Calculated properties

Sc2InN3 (space group Immm, no. 71)
functional: hybrid DFT (HSE06)
calculated band gap: 2.26 eV

α-trisilicon tetranitride
functional: HSE06@PBE
calculated band gap: 6.14 eV
observed: optical gap = 5.6 eV (powder, diffuse reflectance edge)

BN (space group P63/mmc), +1.2% biaxial strain in the (0001) plane
functional: DFT-PBEsol
calculated band gap: 3.43 eV
observed: unstrained BN (hexagonal, P63/mmc): band gap = 5.96 eV (indirect)

stishovite (silicon(IV) oxide) (space group P4_2/mnm, no. 136)
functional: DFT (r2SCAN)
calculated band gap: 6.48 eV
observed: optical gap = 8.75 eV (single crystal, 290 K, optical absorption threshold)

WHfO4 (space group Cmmm, no. 65), +2.4% biaxial strain parallel to (001)
functional: WC
calculated band gap: 0.00 eV

Ni3SnPbS2 (space group R-3m, no. 166), +1% biaxial strain parallel to (0001)
functional: DFT (LDA)
calculated band gap: 0.00 eV

In3GaP4 (space group Cm, no. 8), -1% uniaxial strain parallel to [001]
functional: HSE06@PBE
calculated band gap: 1.32 eV
observed: In0.75Ga0.25P (P63mc): band gap = 1.6 eV (nanostructure, 10 K, photoluminescence assigned to band-to-band emission)

Ba4HfZr3O12 (space group Im-3m, no. 229), +1% biaxial strain parallel to (001)
functional: HSE06@PBE
calculated band gap: 5.07 eV

IrPtAl2 (space group P4/mmm, no. 123), keeping the CoPtAl2 lattice
functional: LDA (VWN)
calculated band gap: 0.00 eV

Ta4Nb2C3N3 (space group P-62m, no. 189)
functional: DFT-PBEsol
calculated band gap: 0.00 eV

GeBiSbSe4, ultrathin sheet
functional: rSCAN
calculated band gap: 0.28 eV

Sr2ZrPbO6 (space group Amm2, no. 38), keeping the Sr2ZrTiO6 lattice
functional: HSEsol
calculated band gap: 2.98 eV